3C-Ag was studied in DFT (r2SCAN), where its volume equals 17.3 Å³/atom. Experiment gives Ag (Fm-3m) a volume of 17.06 Å³/atom (diffraction).
Within HSE06@PBE, a freestanding sheet of orthorhombic ordered Sb2Se1.5S1.5 in Pmn2_1, No. 31 (1 layer) (remark: doubtful) is found to have an ionization energy of 5.68 eV.
A substitutional N impurity at the O site (site 4 of 4) in orthorhombic ZnSiO3 in Imm2, No. 44 (1 in 18) was studied in DFT-PBEsol (remark: doubtful), where its largest spin moment on one atom equals 0.475 μB.
Within DFT (LDA), a freestanding sheet of hexagonal BN in P-6m2, No. 187 (1 layer) is found to have a cleavage energy of 0.16 J/m2.
Within r2SCAN+D3(BJ), the (0 1 0) surface of hydrophilite (CaCl2) (6.5 Å film) (remark: doubtful: it includes the strain energy of another functional's geometry) is found to have a surface energy of 0.40 J/m2.
Within PBE+D3(BJ), orthorhombic InAlGa2As3Sb in Pmm2, No. 25 is found to have a density of states within about 0.4 eV of the Fermi level of 0.027 states/eV per atom.
Within DFT-PBE, a neutral W vacancy (site 2 of 2) in monoclinic AgW3 in P2/m, No. 10 (24-atom cell) is found to have a density of states within about 0.4 eV of the Fermi level of 0.700 states/eV per atom.
trigonal Al3GaIn2P6 in P31m, No. 157 was studied in GFN1-xTB (tight binding), where its longitudinal speed of sound in a polycrystal equals 5.743 km/s, its transverse speed of sound in a polycrystal equals 3.043 km/s and its elastic Debye temperature equals 355.8 K.
Within DFT (LDA), the (11-20) surface of GaInSb2 in P3m1 (4.4 Å film) is found to have an electron affinity of 4.04 eV.
Within PBE+D3(BJ), a freestanding sheet of monoclinic SnTaSe4 in P2/m, No. 10 (1 layer) is found to have an energy of formation of -0.43 eV/atom.
orthorhombic CdAg2(1 1 0) in Immm, No. 71 (9.8 Å film) was studied in optB88-vdW, where its surface energy equals 0.92 J/m2.
orthorhombic PtHfS2Se2(1 1 0) in Imm2, No. 44 (10.6 Å film) was studied in BLYP, where its ionization energy equals 5.37 eV.
Within vdW-DF, monoclinic MgSiO3 in C2/m, No. 12 (remark: doubtful: it includes the strain energy of another functional's geometry) is found to have an energy of formation of -2.85 eV/atom. Experimentally, MgSiO3 (enstatite, Pbca) has a formation enthalpy of -1549 kJ/mol (298 K).
tetragonal ZrO2(1 0 0) (7.2 Å film) was studied in PBE0@PBE, where its theoretical smallest direct gap equals 6.120 eV. Experiment gives ZrO2 (tetragonal, P42/nmc) a smallest direct gap of 5.87 eV (film, nanostructure, 5 nm layers in Al2O3 nanolaminate, Al2O3 absorption subtracted, optical transmission and reflection).
Neutral interstitial Ni in tetragonal Ni in I4/mmm, No. 139 (under +1.5% of biaxial strain in the (001) plane, 27-atom cell, from the pure elements) was studied in DFT-PBE, where its defect formation energy equals 5.06 eV.
Within vdW-DF, the (11-20) surface of LaCo2Ge in R-3m (6.1 Å film) is found to have a theoretical band gap of 0.00 eV.